Calculated properties

compound, symmetry, case, method, remark, result, lab value
NaHg2GaTe4, "I-42m, No. 121", at the lattice parameters of AgHg2GaTe4, MACE-MPA-0 (machine-learned potential), without LO-TO splitting, highest-frequency Γ mode without LO–TO splitting 193 cm-1, -
Cs2BiF6, "P-3m1, No. 164", -, GGA-PBEsol, "doubtful: the average over energy may be far from the value at the Fermi level itself, and can even change the other way", average DOS within approximately ±0.4 eV of the Fermi level 0.304 states/eV per atom, -
LuScAs2O8, "I-4m2, No. 119", shear strain of +1.5% between the [001] and [100] directions, GGA-PBEsol, -, frequency of the lowest Γ-point optical mode (negative values denote imaginary frequencies) 83.69 cm-1; average high-frequency dielectric constant 3.973; isotropically averaged refractive index n(λ → ∞) 1.993, -
pyrochlore Sc2Si2O7, Fd-3m, -1% biaxial strain in the (111) plane, HSE, -, calculated direct band gap 5.730 eV, -
LiPdAu6, "I4/mmm, No. 139", -, GGA-PBEsol, -, frequency of the lowest Γ-point optical mode (negative values denote imaginary frequencies) 57.68 cm-1, -
Ba4As2HBr, "R-3m, No. 166", "+3% equibiaxial strain in (0001), other strain components zero", GGA-PBEsol, without LO-TO splitting, highest-frequency Γ mode without LO–TO splitting 542 cm-1, -
VMo2SiC4, "P3m1, No. 156", -, r²SCAN, -, ΔE_f 0.18 eV/atom, -
Ba2MgInZn2Ga4, "C222, No. 21", -1.5% (001) biaxial strain, HSE, -, frequency of the lowest Γ-point optical mode (negative values denote imaginary frequencies) 58.86 cm-1, -
InGaSTe, "P1, No. 1", -, SCAN+rVV10, -, atomic volume 27.9 A^3/atom, -
Mg2NiN2, "C2/m, No. 12", -, DFT-LDA, -, average DOS within approximately ±0.2 eV of the Fermi level 0.212 states/eV per atom, -
Cu2In, "C2/c, No. 15", -1.2% (010) biaxial strain, PBEsol+D3(BJ), -, average DOS within approximately ±0.2 eV of the Fermi level 0.286 states/eV per atom, -
LaYInGa, P4mm, -, MACE-MPA-0 (machine-learned potential), -, atomic volume 26.9 A^3/atom, -
Ni2SiO4, Fd-3m, -, r²SCAN, -, ΔE_f -1.96 eV/atom, "formation enthalpy -1390 kJ/mol (powder, 298.15 K)"
VNbC2, "R-3m, No. 166", -, HSE, -, calculated E_gap 0.00 eV, -
gamma-Si3N4, Fd-3m, +3.6% shear strain between [001] and [110], r²SCAN, -, average nearest-neighbor distance 1.799 Å; shortest center-to-vertex distance in the N coordination polyhedron 1.750 Å; longest N–X distance (X = first-shell neighbor) 1.881 Å, -
ZrCu3S4, P-43m, on the lattice of TiCu3S4, GGA-PBEsol, -, calculated E_gap 0.00 eV, -
Zr2W2C3, "Imm2, No. 44", -, HSE, -, average DOS within approximately ±0.2 eV of the Fermi level 0.354 states/eV per atom, -
Y2Ru3Cu, R-3m, -, GGA-PBEsol, without LO-TO splitting, highest-frequency Γ mode without LO–TO splitting 272 cm-1, -
KLiCdO2, P3m1, -, GGA-PBEsol, -, frequency of the lowest Γ-point optical mode (negative values denote imaginary frequencies) 100.0 cm-1, -
MnPb2, "I4/mcm, No. 140", shear strain of +4.5% between the [110] and [001] directions, HSE, -, frequency of the lowest Γ-point optical mode (negative values denote imaginary frequencies) 31.69 cm-1, -
InGaAlVAs4, Pm, "+2.4% uniaxial strain along [100], other dimensions held", PBEsol+DMFT, -, maximum PM-phase persistent d-shell moment 2.233 Bohr magnetons; max. d-shell μ_inst 2.590 Bohr magnetons, -
Mg2La2Li2Si3Ge, C2, -, HSE, -, ΔE_f -0.56 eV/atom, -
NbRh2Pt, "P4/mmm, No. 123", -, r²SCAN, -, "basal-plane resistivity due to electron-phonon scattering at room temperature 17.44 uOhm cm; ρ_c (phonon-limited, 300 K) 18.46 uOhm cm; electron-phonon coupling constant λ 0.370; conduction-electron mean free path at room temperature 8.100 nm", -
NaAgGa2Te4, I-4, -, r²SCAN, -, ΔE_f -0.51 eV/atom, -